First-principles data

Within LDA, Reuss's bound, as under hydrostatic pressure, CsH2PO4 (P21/m) is found to have a bulk modulus of 28 GPa.

When CuH (P63mc) is measured, the bulk modulus is 72 GPa (wurtzite, powder, equation of state from earlier experiment). Within r2SCANh, wurtzite CuH is found to have a bulk modulus of 115 GPa.